vdW-DF3-opt2 predicts that bcc tungsten has a V/N of 15.9 A^3/atom. In experiments on it, the volume is 15.85 Å³/atom (diffraction).

PET-MAD-S 1.6 (machine-learned potential) gives neutral antisite molybdenum on the tantalum sublattice (next to 6 Se) in TaMoSe3Te (Pmm2, no. 25) (24-site supercell, all Δμ = 0 relative to the elemental phases) (remark: doubtful: it includes the strain energy of another functional's geometry) an energy of formation of 0.68 eV.

HLE17 gives Ru substituting for Ir in ZrIrP (P31m) (1 in 9) a density of states within about 0.4 eV of the Fermi energy of 0.555 states/eV per atom.

HSE06 predicts that V3Ru4Ni (100) (I4/mmm, no. 139) (thickness t = 6.3 Å) has a workfunction of 4.85 eV.

AM05 gives a zinc-for-copper substitution in AgCu2O4 (C2/c, no. 15) (1 of 8 replaced) a density of states within about 0.4 eV of the Fermi energy of 0.414 states/eV per atom.

HSE06 predicts that Ca2Au2Al (100) (C2/c, no. 15) (thickness t = 4.9 Å) has a calculated band-gap energy of 0.00 eV.

PBEsol gives Sn2Si5C (I-4, no. 82) a V/N of 19.7 A^3/atom.

HSE06 predicts that the (001) surface of WPt2 (Cmcm) (4.5 Å film) (remark: doubtful: it includes the strain energy of another functional's geometry) has an E_surf of 2.14 J/m^2.